Simulation summary

formula & space group & system & functional & remark & result & lab value \\
\hline
orthorhombic NaAgS & Cmme & - & PBEsol & - & harmonic mean of the directional hole effective masses 0.811 m_e & - \\
tetragonal YCoGa$_5$ & P4/mmm & (001) in-plane biaxial strain of +2.25% & PBEsol & - & cell volume per atom 17.1 Å³ per atom & - \\
MgCu2SiS4 & I-42m & - & LDA & - & lowest optical phonon frequency at Γ (imaginary shown as negative) 77.82 cm⁻¹ & - \\
Ag2HgSiSTe3 & Cm & - & B3PW91 & - & computed electronic band gap 1.45 eV & - \\
monoclinic C$_2$H$_4$N$_2$S$_2$ & P2$_1$/c & - & r2SCAN+D3(BJ) & without LO-TO splitting & top zone-centre optical mode 3239 cm⁻¹ & - \\
PbNbNO2 & P4/mmm & - & r2SCAN & - & heat of formation -1.65 eV atom⁻¹ & - \\
triclinic Ca$_2$MgTl$_4$Al$_2$ & P$\bar{1}$ & P$\bar{1}$-ordered, unlike-pair fraction 33% & PBEsol & - & cell volume per atom 24.8 Å³ per atom & - \\
monoclinic Co$_2$Pt$_2$Ni$_3$ & C2/m & - & PBEsol & - & computed electronic band gap 0.00 eV & - \\
monoclinic SeOCl$_2$ & P2$_1$/m & 0.5 GPa & HSEsol & - & computed direct gap E$_g$,dir 4.290 eV; median optical transition energy 7.673 eV & - \\
AlTe & Fm-3m & on the lattice of InTe & BEEF-vdW & - & computed electronic band gap 0.00 eV & - \\
Ni3Se4 & C2/m & on the lattice of Pd3Se4 & HSE06 & - & computed electronic band gap 0.00 eV & unstrained Ni3Se4 (C2/m): band gap = 0 eV (metallic, no gap) \\
tetragonal BeHgSnSe$_4$ & I$\bar{4}$ & - & PBEsol & without LO-TO splitting & top zone-centre optical mode 494 cm⁻¹ & - \\
monoclinic Cs$_4$IrS$_4$ & C2/m & - & HISS & not the ground state & computed electronic band gap 1.30 eV & - \\
Y$_2$Mo$_2$O$_7$ pyrochlore & - & - & r2SCAN & - & DOS within ~0.4 eV of E$_F$ 0.221 states/eV per atom; spin polarisation of the electronic states near the Fermi level 99.97 %; largest on-site spin moment 1.763 Bohr magnetons & - \\
Ca2Co2N3 & C2/m & at 10 GPa & r2SCAN & - & DOS within ~0.2 eV of E$_F$ 0.501 states/eV per atom; spin polarisation of the electronic states near the Fermi level -26.15 %; largest on-site spin moment 0.631 Bohr magnetons & - \\
orthorhombic lanthanum sesquioxide & Pnma & (100) in-plane biaxial strain of +0.5% & r2SCAN & - & a-axis lattice constant 6.270 Å; lattice constant b 3.614 Å; unit-cell parameter c 14.02 Å; ρ$_{calc}$ 6.815 g cm⁻³; mean nearest-neighbour distance 2.414 Å; shortest center-to-vertex distance in the O coordination polyhedron 2.362 Å & unstrained La2O3 (P-3m1): density = 6.51 g/cm³ (theoretical full density) \\
rhombohedral RbInS$_2$ & R$\bar{3}$m & - & PET-OMat-S (machine-learned potential) & - & modulus of rigidity (Hill average) 20.00 GPa; VRH Young's modulus 51.82 GPa; C$_{11}$ 68.76 GPa; C$_{12}$ 35.06 GPa; C$_{13}$ 24.20 GPa; C$_{33}$ 76.37 GPa & - \\
triclinic CsSiS$_3$ & P$\bar{1}$ & - & HSE06 & - & computed electronic band gap 3.33 eV & - \\
monoclinic W$_9$Nb$_2$ & C2/m & - & PET-OMAD-S (machine-learned potential) & - & heat of formation -0.03 eV atom⁻¹ & - \\
Sr2ZrNbO6 & C2/m & - & SevenNet-0 (machine-learned potential) & - & heat of formation -3.00 eV atom⁻¹ & - \\
tetragonal BaSrCu$_2$S$_2$F$_2$ & P4mm & - & PBEsol & - & electron effective mass 0.51 m_e & - \\
monoclinic H$_2$MnO$_2$ & C2/m & - & rev-vdW-DF2 & - & largest on-site spin moment 4.467 Bohr magnetons & H2MnO2 (P-3m1): ordered moment = 4.95 μB (powder, for Mn, low-temperature magnetic structure determination) \\
monoclinic C$_4$H$_6$Se$_4$ & P2$_1$/c & - & r2SCAN+rVV10 & - & cell volume per atom 12.7 Å³ per atom & - \\
dimorphite (tetraarsenic trisulfide) & - & - & HSE06+D3 & - & computed direct gap E$_g$,dir 2.970 eV & - \\